{"formula": "NdAlSi2", "sg": "P-3m1", "case": "+1.6% biaxial strain in the (0001) plane", "xc": "HSE", "density of states N(E) averaged over approximately EF ± 0.2 eV [states/eV per atom]": 0.279, "spin polarization near EF [%]": 6.06, "max. atomic spin moment ms [Bohr magnetons]": 3.054, "energy difference ΔE with respect to the unstrained lattice [meV/atom]": 5.065, "average in-plane stress (tensile positive) [GPa]": 2.471}
{"formula": "FeGaIn", "sg": "Pmmm, orthorhombic", "case": "cell parameters taken from FeGaAl", "xc": "DFT-LDA", "density of states N(E) averaged over approximately EF ± 0.2 eV [states/eV per atom]": 0.636, "⟨vF⟩ [10⁵ m/s]": 4.549, "max. atomic spin moment ms [Bohr magnetons]": 0.000}
{"formula": "Al4PAsSb2", "sg": "Amm2, orthorhombic", "case": "under 1 GPa", "xc": "B3PW91", "computed energy band gap [eV]": 1.74}
{"formula": "FeNiP", "sg": "P-62m, hexagonal", "case": "cell parameters taken from FeNiAs", "xc": "WC", "density of states N(E) averaged over approximately EF ± 0.2 eV [states/eV per atom]": 0.875, "spin polarization near EF [%]": -47.32, "max. atomic spin moment ms [Bohr magnetons]": 1.661}
{"formula": "AuVS2", "sg": "R-3m", "xc": "AM05", "density of states N(E) averaged over approximately EF ± 0.2 eV [states/eV per atom]": 0.507, "⟨vF⟩ [10⁵ m/s]": 3.408}
{"formula": "LiNb3O8", "sg": "P21/c, monoclinic", "xc": "r²SCAN", "remark": "without LO-TO splitting", "highest optical phonon frequency at Γ [cm^-1]": 902}
{"formula": "Au6In2Bi", "sg": "C2/m, monoclinic", "xc": "r²SCAN+SOC", "V/N [Å3/atom]": 20.2}
{"formula": "Ag5Al3", "sg": "P3m1, trigonal", "xc": "EAM (force field)", "C44 [GPa]": 20.40, "Poisson's ratio (Voigt–Reuss–Hill average)": 0.367, "longitudinal acoustic velocity (polycrystalline average) [km/s]": 4.207, "polycrystalline transverse sound velocity [km/s]": 1.927, "ΘD (elastic) [K]": 251.9}
{"formula": "BaAg2As2", "sg": "I4/mmm, tetragonal", "case": "-0.8% uniaxial deformation along [001]", "xc": "r²SCAN", "density of states N(E) averaged over approximately EF ± 0.2 eV [states/eV per atom]": 0.329, "energy difference ΔE with respect to the unstrained lattice [meV/atom]": 0.243, "uniaxial stress (tension positive) [GPa]": -0.433}
{"formula": "Sc5PdAl4", "sg": "P4/mmm", "xc": "WC", "computed energy band gap [eV]": 0.00}
{"formula": "Ba2SrCaP2O", "sg": "Cmme, orthorhombic", "xc": "SevenNet-0 (machine-learned potential)", "polycrystalline transverse sound velocity [km/s]": 2.340, "ΘD (elastic) [K]": 258.2}
{"formula": "Ba2MnB2O6", "sg": "C2/m, monoclinic", "case": "antiferromagnetic order between adjacent (110) planes", "xc": "DD-RSH-CAM", "magnetic moment per atom [μ_B/atom]": 0.00}
{"formula": "SrCrF4", "sg": "I4/mcm", "case": "spins ferromagnetic", "xc": "r²SCAN", "V/N [Å3/atom]": 14.7, "expt.": "SrCrF4 (I4/mcm): volume = 14.64 Å³/atom (diffraction)"}
{"formula": "Co2Ag2CuRu", "sg": "C2/m, monoclinic", "xc": "optPBE-vdW", "magnetic moment per atom [μ_B/atom]": 0.78}
{"formula": "3R-Ta2CS2", "case": "(0001) plane strained biaxially by +1%", "xc": "HSE06+D3(BJ)", "computed energy band gap [eV]": 0.00}
{"formula": "BAl6As6Sb", "sg": "R3m", "case": "on the lattice of BAl6P6Sb", "xc": "HSE", "computed energy band gap [eV]": 0.00}
{"formula": "Al2GeSe", "sg": "I-42d, tetragonal", "case": "under 4 GPa", "xc": "r²SCAN", "Voigt–Reuss–Hill shear modulus [GPa]": 36.82, "E_Hill [GPa]": 95.76, "C11 [GPa]": 109.2, "C12 [GPa]": 67.03, "C13 [GPa]": 62.70}
{"formula": "Fe3Cd2B2", "sg": "Cmmm, orthorhombic", "case": "cell parameters taken from Fe3Al2B2", "xc": "r²SCAN", "magnetic moment per atom [μ_B/atom]": 0.72}
{"formula": "Al2GaP2As", "sg": "I4mm, tetragonal", "case": "(110) plane strained biaxially by +0.5%", "xc": "GGA-PBEsol", "density of states N(E) averaged over approximately EF ± 0.2 eV [states/eV per atom]": 0.428, "energy difference ΔE with respect to the unstrained lattice [meV/atom]": 0.526, "average in-plane stress (tensile positive) [GPa]": 1.060}
{"formula": "beta′-TaRu", "xc": "GGA-PBEsol", "V/N [Å3/atom]": 15.5, "expt.": "volume = 15.37 Å³/atom (diffraction)"}
{"formula": "NaKSe", "sg": "Cmme", "xc": "HSE", "computed energy band gap [eV]": 1.97}
{"formula": "Hf4FeCu3", "sg": "P4/mmm, tetragonal", "xc": "GGA-PBEsol", "remark": "without LO-TO splitting", "highest optical phonon frequency at Γ [cm^-1]": 205}
{"formula": "NiWO4", "sg": "P2/c, monoclinic", "xc": "r²SCAN", "V/N [Å3/atom]": 10.6, "expt.": "volume = 10.65 Å³/atom (diffraction)"}
{"formula": "LaFeCN", "sg": "P4/nmm, tetragonal", "case": "under 5 GPa", "xc": "r²SCAN", "relative volume change [%]": -2.443}
{"formula": "SrNiO3", "sg": "P63mc", "xc": "rSCAN", "reciprocal of the direction-averaged inverse hole effective mass [m_e]": 3.901}
{"formula": "In3Al2P5", "sg": "C2/m", "xc": "r²SCAN", "formation enthalpy [eV/atom]": -0.18}
{"formula": "Ge6PbSe8", "sg": "R-3, rhombohedral", "xc": "rev-vdW-DF2", "density of states N(E) averaged over approximately EF ± 0.4 eV [states/eV per atom]": 0.387}
{"formula": "AgH2OCl", "sg": "Pmma, orthorhombic", "xc": "DD-PBE0", "computed energy band gap [eV]": 3.93}
{"formula": "MnRh5Ni2", "sg": "I4/mmm", "xc": "PET-OMat-S (machine-learned potential)", "formation enthalpy [eV/atom]": -0.04}
{"formula": "Pd4Au5", "sg": "C2/m, monoclinic", "xc": "r²SCAN", "remark": "doubtful: two programs disagree under PBEsol", "V/N [Å3/atom]": 16.4}
{"formula": "BaNaSeF", "sg": "P4/nmm", "xc": "GGA-PBEsol", "reciprocal of the direction-averaged inverse hole effective mass [m_e]": 0.878, "Voigt–Reuss–Hill shear modulus [GPa]": 21.18, "E_Hill [GPa]": 54.00, "C11 [GPa]": 77.17, "C12 [GPa]": 18.38}
{"formula": "C6F4I2", "sg": "P21/c, monoclinic", "case": "under 1.5 GPa", "xc": "SOGGA11", "computed direct band gap [eV]": 3.271}